Simulation summary

crystal; system; functional; result; experiment
zinc blende BN; +3% uniaxial strain along [110], other dimensions held; GGA-PBE; "E_strain 13.86 meV per atom; tension-positive uniaxial stress 24.87 GPa"; -
wurtzite BeS; -; PET-OMAD-S (machine-learned potential); compression modulus 92 GPa; BeS (F-43m): bulk modulus 105 GPa